| formula | space group | case | method | remark | result | observed |
|---|---|---|---|---|---|---|
| Ba2FePtN | P4/mmm | at 4 GPa | r²SCAN+rVV10 | - | magnetic moment 0.00 μB per atom | - |
| HgMg2S2Te | P3m1 | -0.5% uniaxial strain along [0001] | PBEsol | - | volume 26.5 Å³ per atom | - |
| SnHgSeTe | No. 186 | - | LDA | doubtful: the gap is so narrow that the bands may be inverted | electron effective mass 0.30 electron masses | - |
| NbTaB3 | No. 38 | +1% strain applied along the [010] axis | PBEsol | - | volume 9.9 Å³ per atom | - |
| ZrNbGe2O8 | No. 111 | - | PBEsol | - | density of states within about 0.4 eV of the Fermi level 0.149 states/eV per atom | - |
| Fe2NiSn3 | Cmmm | - | BEEF-vdW | - | magnetic moment 0.53 μB per atom | - |
| In3AlGa2P3Sb3 | P31m | P31m order with 33% unlike pairs | HSE06 | - | computed band gap 0.63 eV | - |
| GaCo2Hf | No. 123 | - | SCAN+rVV10 | doubtful: it includes the strain energy of another functional's geometry | energy relative to the Fm-3m order 167.8 meV/atom | - |
| Ni4BGe | No. 123 | - | PET-OMat-S (machine-learned potential) | - | bulk modulus 181 GPa | - |
| In6PSb5 | No. 25 | - | vdW-DF | doubtful: it includes the strain energy of another functional's geometry | formation energy -0.11 eV per atom | - |
| HfTiCo2B6 | C2/m | - | PBEsol | - | formation energy -0.78 eV per atom | - |
| Y6Mg2N | No. 225 | - | PBEsol | - | volume 25.8 Å³ per atom | - |
| W7Nb | No. 123 | - | r²SCAN-L | - | density of states within about 0.2 eV of the Fermi level 0.366 states/eV per atom | - |
| epsilon-tellurium tetraiodide | - | +1.2% equibiaxial strain in (001) | rev-vdW-DF2 | - | electron effective mass 0.85 electron masses | - |
| Al2Sc2YN5 | No. 160 | - | SevenNet-0 (machine-learned potential) | - | formation energy -1.48 eV per atom | - |
| MoZrHfO6 | No. 8 | - | r²SCAN | - | computed band gap 0.00 eV | - |
| CrB-type yttrium monosilicide | - | shear strain of +0.75% between the [001] and [010] directions | PET-MAD-S 1.6 (machine-learned potential) | - | energy relative to the unstrained cell 0.174 meV/atom; shear stress 0.357 GPa | - |
| KIBr | No. 8 | - | PBEsol | doubtful | hole mass (harmonic mean over directions) 0.264 m_e | - |
| zinc orthovanadate | No. 166 | -1% equibiaxial strain in (0001) | HSE06 | - | computed band gap 4.50 eV | unstrained Zn3V2O8 (Cmce): band gap 2.96 eV (powder, UV-vis absorption edge with integrating sphere) |
| PdCo2Fe | No. 123 | cell parameters taken from FeCo2Ni | PBEsol+DMFT | - | computed band gap 0.00 eV | - |
| HgCu2SiSeTe3 | No. 1 | - | PET-OMAD-S (machine-learned potential) | - | bulk modulus 47 GPa | - |
| ScSH | No. 187 | - | WC | - | volume 12.0 Å³ per atom | - |
| silicon disulfide | No. 137 | - | MACE-MPA-0+D3(BJ) (machine-learned potential) | - | volume 20.4 Å³ per atom | SiS2 (I-42d): volume 21.34 Å³/atom (diffraction) |
| ZnAg2AsSeS3 | No. 8 | Cm ordering, 50% unlike pairs | r²SCAN | - | volume 22.9 Å³ per atom | - |
| Sn2MgPbTe4 | No. 65 | - | PBEsol | - | lowest optical phonon at the zone centre (negative if imaginary) 30.68 cm⁻¹ | - |
| In4NP2As | Pm | - | r²SCAN | - | bulk modulus 74 GPa | - |
| Sc4Si2N | I4/mmm | - | HSE06 | doubtful: it includes the strain energy of another functional's geometry | formation energy -1.11 eV per atom | - |
| Sn3ZrSSe7 | Cm | - | rVV10 | - | shear modulus (Hill average) 15.48 GPa; Young's modulus (Hill average) 39.82 GPa; Poisson's ratio (Hill average) 0.286 | - |
| SrKSb | No. 129 | - | PBEsol | - | volume 42.8 Å³ per atom | - |
| silver cyanide | No. 160 | +0.5% equibiaxial strain in (11-20) | GLLB-SC | - | hole mass (harmonic mean over directions) 1.785 m_e | - |
| magnesium metastannate | No. 155 | - | HSE06@PBE | - | computed smallest direct gap 4.042 eV | - |
| CrCaS2 | No. 129 | - | PET-OMat-S (machine-learned potential) | - | lowest optical phonon at the zone centre (negative if imaginary) 25.83 cm⁻¹ | - |